{"compound": "rhombohedral InAgSe2", "space_group": "R-3m", "experiment": "InAgSe2 (I-42d): volume = 27.27 Å³/atom (diffraction)", "method": "LDA", "volume [A^3/atom]": 22}
{"compound": "cubic ZrTe2", "space_group": "Fd-3m", "method": "SCAN", "volume [A^3/atom]": 32}
{"compound": "monoclinic SnGe", "space_group": "Cm", "method": "r2SCAN+D3(BJ)", "volume [A^3/atom]": 28}
{"compound": "AgAl5", "space_group": "P4/mmm", "method": "r²SCAN", "volume [A^3/atom]": 16}
{"compound": "rhombohedral InHBrI", "space_group": "R3m", "method": "r2SCAN+D3(BJ)", "remark": "doubtful: it relaxed to a cell whose proportions differ from the given one's by over 8%", "volume [A^3/atom]": 23}
{"compound": "Ni5PdB6", "space_group": "Cm", "method": "PBEsol", "volume [A^3/atom]": 9}
{"compound": "monoclinic Zn3HgS2Se2", "space_group": "Pm", "method": "PBEsol", "volume [A^3/atom]": 22}
{"compound": "trigonal ZnHgMgSe3", "space_group": "P3m1", "system": "-2% biaxial strain in the (11-20) plane", "method": "HSE06", "volume [A^3/atom]": 26}
{"compound": "rhombohedral NiCoHfSi3", "space_group": "R3m", "system": "at 2 GPa", "method": "r2SCAN-L", "volume [A^3/atom]": 14}
{"compound": "Y3Sc2InN6", "space_group": "P2/m", "method": "PET-MAD-S 1.6 (machine-learned potential)", "volume [A^3/atom]": 13}
{"compound": "CrCdAlF6", "space_group": "P312", "method": "HSE06", "volume [A^3/atom]": 16}
{"compound": "tetragonal AlInBa", "space_group": "I4/mmm", "method": "r²SCAN", "volume [A^3/atom]": 32}
{"compound": "tetragonal AlFeMnMo", "space_group": "P4mm", "method": "LDA", "volume [A^3/atom]": 12}
{"compound": "cubic PtMgLiP", "space_group": "F-43m", "method": "rev-vdW-DF2", "volume [A^3/atom]": 14}
{"compound": "monoclinic ZrS3", "space_group": "P2_1/m", "system": "+1.5% uniaxial strain along [100]", "method": "r2SCAN+D3(BJ)", "volume [A^3/atom]": 21}
{"compound": "tetragonal ZnMg2SeTe2", "space_group": "I-4m2", "method": "LDA", "volume [A^3/atom]": 29}
{"compound": "tetragonal Ni2B", "space_group": "I4/mcm", "experiment": "volume = 8.82 Å³/atom (diffraction)", "method": "LDA", "volume [A^3/atom]": 8}
{"compound": "L10 FeNi", "space_group": "P4/mmm", "system": "+1% biaxial strain in the (110) plane", "experiment": "unstrained FeNi (P4/mmm): volume = 11.49 Å³/atom (diffraction)", "method": "EAM (force field)", "volume [A^3/atom]": 10}
{"compound": "tetragonal TiSiO4", "space_group": "I-4", "method": "HSE06", "volume [A^3/atom]": 20}
{"compound": "trigonal Cd2RbCsAs2", "space_group": "P-3m1", "method": "PBEsol", "volume [A^3/atom]": 33}
{"compound": "orthorhombic Al4N3P", "space_group": "Pmm2", "method": "PBEsol", "volume [A^3/atom]": 12}
{"compound": "orthorhombic SnSrO3", "space_group": "Cmcm", "experiment": "SnSrO3 (Pnma): volume = 13.07 Å³/atom (diffraction)", "method": "r²SCAN", "volume [A^3/atom]": 13}
{"compound": "pyrite-type MgO2", "system": "-1.5% biaxial strain in the (001) plane", "method": "HSE06", "volume [A^3/atom]": 9}
{"compound": "double perovskite NbScBa2O6", "method": "BEEF-vdW", "volume [A^3/atom]": 14}